DFT results

1. ordered CdSe₀.₆Te₀.₄ (space group Imm2, no. 44), -0.8% (010) biaxial strain: PBEsol+D3(BJ) calculated band gap 0.34 eV; vs observed: CdSe0.6Te0.4 (hexagonal, P63mc): band gap = 1.55 eV (film, optical absorption)
2. Ba₂SrTiSn₂O₉ (space group P3̄m1, no. 164): LDA+U calculated band gap 2.70 eV
3. Ca₄La₄IrRu (space group I4/mmm, no. 139), +0.5% (001) biaxial strain: mBEEF density of states within about 0.2 eV of the Fermi level 0.782 states/eV per atom
4. L12 Co₃Pt: AM05 elastic constant C12 191.5 GPa, elastic constant C44 171.5 GPa, largest spin moment on one atom 1.725 μB, Poisson's ratio (Hill average) 0.286, longitudinal speed of sound in a polycrystal 5.453 km/s, transverse speed of sound in a polycrystal 2.985 km/s
5. ZrAg₅ (space group Cmmm, no. 65): LDA calculated band gap 0.00 eV
6. orthorhombic lanthanum scandate (space group Pnma, no. 62): evGW0@r2SCAN calculated smallest direct gap 7.170 eV; vs observed: band gap = 6.0 eV (onset of optical conductivity)
7. Lu₂InGaN₄ (space group Amm2, no. 38): HSE12s+SOC electron effective mass 0.24 electron masses
8. InB₃PSb₃ (space group Pmm2, no. 25): WC density of states within about 0.2 eV of the Fermi level 0.258 states/eV per atom